Crystal & Symmetry & Case & Theory & Remark & Result & lab value \\
\hline
La4O & Pm-3m, #221 & -2.4% isotropic strain within the (110) plane & r2SCAN & - & volume 27.2 Å³/atom & - \\
AlAsSZn & R3m, #160 & - & r2SCAN & - & mean electron effective mass 0.20 m_e & - \\
KSbSr & F-43m, #216 & - & MS2 & - & calculated smallest direct gap 1.767 eV & - \\
cubic perovskite CsF3Hg & - & -2.4% isotropic strain within the (111) plane & GW (G0W0@PBE) & - & calculated smallest direct gap 4.810 eV & - \\
Ag2In2SeSTe2 & C2 & - & MS-PBEl & - & formation energy -0.31 eV/atom & - \\
InZr3 & P63/mmc, #194 & - & HSE06 & - & volume 22.4 Å³/atom & InZr3 (Pm-3m): volume = 22.18 Å³/atom (diffraction) \\
GaNiZr4 & I422, #97 & - & MACE-MPA-0 (machine-learned potential) & without LO-TO splitting & highest zone-center phonon frequency 170 cm-1 & - \\
GaMgNiRu & F-43m, #216 & cell parameters taken from RuNiZnGa & r2SCAN & - & density of states within about 0.2 eV of the Fermi level 0.352 states/eV per atom; mean Fermi velocity 6.235 10⁵ m/s; largest spin moment on one atom 0.000 μB; Drude plasma energy (mean over directions) 5.546 eV; resistivity times mean free path, ρλ (mean over directions) 10.75 10⁻¹⁶ Ω m² & - \\